compound & symmetry & case & theory & remark & result & experimental value \\
\hline
R32 Ni3S2(10-11) on Pm-3m KMgH3(100) & - & - & r2SCAN+rVV10 & this method failed a lab check: work of separation & work of separation 1.15 J/m² & - \\
tetragonal Rh₂PtInB & P4/mmm & - & r2SCAN meta-GGA & - & field gradient Vzz (B) 0.01 ×10²¹ V/m² & - \\
Sr2BN2Br & R-3m & at 600 K & r2SCAN meta-GGA & - & lattice thermal conductivity (a) 3.4 W/(m K); lattice thermal conductivity (b) 3.4 W/(m K); lattice thermal conductivity (c) 1.7 W/(m K) & - \\
hexagonal Hf₃CuAu₂Al₃ & P6̄2m & - & r2SCAN meta-GGA & - & quadrupole coupling size (Cu) 1.17 MHz; highest NQR line (Cu) 0.586 MHz; field gradient Vzz (Au) -23.6 ×10²¹ V/m²; field gradient's asymmetry (Au) 0.00; quadrupole coupling size (Au) 312 MHz; highest NQR line (Au) 156 MHz & - \\
tetragonal palladium oxide & P4₂/mmc & CB electrons & HSE06 with spin–orbit coupling & - & Seebeck coefficient at 600 K (doping 1e+18 per cm³) -629 μV/K; Seebeck coefficient at 600 K (doping 1e+19 per cm³) -433 μV/K; Seebeck coefficient at 600 K (doping 1e+20 per cm³) -240 μV/K; Seebeck coefficient at 600 K (doping 1e+21 per cm³) -80 μV/K & - \\
rhombohedral Cs₂Cd(SeO₃)₂ & R3̄m & hole transport & HSE06 with spin–orbit coupling & The holes are so heavy that they may hop rather than move in bands, which the calculation assumes & Seebeck coefficient at 300 K (doping 1e+18 per cm³) 825 μV/K; Seebeck coefficient at 300 K (doping 1e+19 per cm³) 627 μV/K; Seebeck coefficient at 300 K (doping 1e+20 per cm³) 429 μV/K; Seebeck coefficient at 300 K (doping 1e+21 per cm³) 232 μV/K & - \\
ScHfZn2 & P4/mmm & - & r2SCAN meta-GGA & - & field gradient Vzz (Sc) -1.15 ×10²¹ V/m²; field gradient's asymmetry (Sc) 0.01; highest NQR line (Sc) 1.31 MHz; field gradient Vzz (Hf) 5.47 ×10²¹ V/m²; field gradient's asymmetry (Hf) 0.35 & - \\
monoclinic Mg₃VO₄ & P2/c & - & r2SCAN with spin–orbit coupling & - & orbital moments (spins along [1 0 0.40], V) -0.021 μB & - \\
glassy O₀.₆₂₅Al₀.₂₅Hf₀.₁₂₅ & - & Cu_Al, average over sites & HSE06 hybrid DFT & this method missed its lab check; a learned potential made the glass & vertical level above valence band (charge 0 to -1) 2.63 eV; vertical level below conduction band (charge 0 to -1) 3.10 eV; vertical level above valence band (charge -1 to 0) 0.26 eV; vertical level below conduction band (charge -1 to 0) 5.51 eV; vertical level above valence band (charge -1 to -2) 5.32 eV; vertical level below conduction band (charge -1 to -2) 0.41 eV & - \\
MnNi14Ir & Amm2 & - & r2SCAN meta-GGA & - & field gradient Vzz (Ir) 1.55 ×10²¹ V/m²; field gradient's asymmetry (Ir) 0.30 & - \\
monoclinic Na₂CeBiS₄ & P2/m & - & r2SCAN shifted to the HSE06 gap & - & refractive index at 589 nm (perpendicular to the ab plane) 2.27; refractive index at 589 nm (along a) 2.42; refractive index at 589 nm (along b) 2.45 & - \\
KIrZnH6 & P312 & 193Ir Mössbauer spectrum & r2SCAN meta-GGA & - & quadrupole splitting (Ir) 0.56 mm/s; field gradient Vzz (Ir) 3.62 ×10²¹ V/m²; field gradient's asymmetry (Ir) 0.00 & - \\
hexagonal GeSb2Te4 & R-3m & Ge migration by the vacancy mechanism, charge: 2, path: the easiest & r2SCAN+rVV10 on a learned potential's paths & - & migration barrier 1.61 eV & - \\
Y2Au2GeSi & P-6m2 & - & r2SCAN meta-GGA & - & field gradient Vzz (Ge) -2.32 ×10²¹ V/m²; quadrupole coupling size (Ge) 11.0 MHz; highest NQR line (Ge) 1.84 MHz & - \\
monoclinic Ca₂Ti₃O₈ & C2/m & Nb_Ti, Wyck. 4h, x/a = 0, y/b = 0.27, z/c = 0.5, allowed chemical potentials that minimize the defect's E_f & r2SCAN with HSE06 band edges & further charges may be stable & formation energy with Fermi level at valence band top (charge +1) -3.50 eV; formation energy with Fermi level at valence band top (charge 0) 0.21 eV & - \\
orthorhombic beryllium silicon nitride & Pna2₁ & - & r2SCAN meta-GGA & signs depend on the cell's orientation & electrons' part of the Pockels coefficient (r33) 0.06 pm/V & - \\
triclinic BiVO(PO₄) & P1̄ & - & r2SCAN with spin–orbit coupling & - & orbital moments (spins along [1 −0.40 −0.34], V) -0.050 μB; orbital moments (spins along [0.05 1 −0.84], V) -0.031 μB & - \\
matlockite-type europium fluorobromide & - & - & r2SCAN+U & - & Curie Weiss temperature 0.55 K & - \\
tetragonal NiAu₂Zn₄ & I4/mmm & Mössbauer hyperfine parameters of 197Au & r2SCAN meta-GGA & - & quadrupole splitting (Au) -0.60 mm/s; field gradient Vzz (Au) -5.65 ×10²¹ V/m²; field gradient's asymmetry (Au) 0.00 & - \\
tetragonal ordered HgTe₀.₅S₀.₅ & P4̄m2 & - & r2SCAN+rVV10 & - & field gradient Vzz (Hg) -2.22 ×10²¹ V/m²; field gradient's asymmetry (Hg) 0.34; quadrupole coupling size (Hg) 20.8 MHz; highest NQR line (Hg) 10.6 MHz & - \\
orthorhombic SrIrPt & Imma & Mössbauer hyperfine parameters of 193Ir & r2SCAN meta-GGA & - & quadrupole splitting (Ir) -2.61 mm/s; field gradient Vzz (Ir) -16.9 ×10²¹ V/m²; field gradient's asymmetry (Ir) 0.03 & - \\
monoclinic La₃NiPd & C2/m & - & r2SCAN meta-GGA & - & plasma frequency 1.84 eV; rms Fermi velocity 2.24 ×10⁵ m/s; resistivity times mean free path 35.5 ×10⁻¹⁶ Ω m²; lowest plasma frequency 1.56 eV; highest plasma frequency 2.11 eV; resistivity times mean free path along best axis 27.6 ×10⁻¹⁶ Ω m² & - \\
monoclinic Ag₅Au₂Zn₁₂ & C2/m & Mössbauer hyperfine parameters of 197Au & r2SCAN meta-GGA & - & quadrupole splitting (Au) 0.88 mm/s; field gradient Vzz (Au) 7.67 ×10²¹ V/m²; field gradient's asymmetry (Au) 0.70 & - \\
orthorhombic MgFeB₄ & Cmmm & - & r2SCAN with spin–orbit coupling & - & orbital moments (spins along c, Fe) 0.040 μB; orbital moments (spins along b, Fe) 0.008 μB & - \\
monoclinic CuAs₃O₈ & C2/m & hole transport & HSE06 with spin–orbit coupling & The holes are so heavy that they may hop rather than move in bands, which the calculation assumes & Seebeck coefficient at 600 K (doping 1e+18 per cm³) 786 μV/K; Seebeck coefficient at 600 K (doping 1e+19 per cm³) 611 μV/K; Seebeck coefficient at 600 K (doping 1e+20 per cm³) 413 μV/K; Seebeck coefficient at 600 K (doping 1e+21 per cm³) 210 μV/K & - \\
trigonal BaGaTeO₆ & P3̄1c & - & HSE06 hybrid DFT & - & sizes of the largest moments within atomic spheres (O) 0.32 μB & - \\
Rb & Im-3m & - & BLYP & from a calculation that gave no moduli & elastic constant C11 2.4 GPa; elastic constant C12 2.4 GPa; elastic constant C13 2.4 GPa; elastic constant C33 2.4 GPa; elastic constant C44 1.5 GPa; elastic constant C66 1.5 GPa & C11 3.42 GPa (6 K), C12 2.44 GPa (bcc), C44 1.71 GPa (cubic, single crystal, 170 K) \\
Lu3AlO6 & R-3 & - & GW (G₀W₀@r2SCAN) & - & calculated least direct gap 7.07 eV; calculated band gap with spin-orbit coupling 6.76 eV; calculated least direct gap with spin-orbit coupling 6.88 eV & - \\
monoclinic La₂Ir₂In₃ & C2/m & Mössbauer hyperfine parameters of 193Ir & r2SCAN meta-GGA & - & quadrupole splitting (Ir) 2.97 mm/s; field gradient Vzz (Ir) 19.2 ×10²¹ V/m²; field gradient's asymmetry (Ir) 0.01 & - \\
monoclinic Tl₂PbHgCl₄ & C2/m & - & r2SCAN+rVV10 & - & field gradient's asymmetry (Tl) 0.04; field gradient Vzz (Hg) -2.52 ×10²¹ V/m²; field gradient's asymmetry (Hg) 0.73 & - \\
tetragonal La₄GeSb₂ & I4̄2d & - & r2SCAN meta-GGA & - & mean spins with what they induce (La) 0.35 μB & - \\
CoNiIr2 & C2/m & - & r2SCAN meta-GGA & - & field gradient Vzz (Ir) 4.22 ×10²¹ V/m²; field gradient's asymmetry (Ir) 0.29; quadrupole coupling size (Ir) 83.3 MHz; highest NQR line (Ir) 42.3 MHz & - \\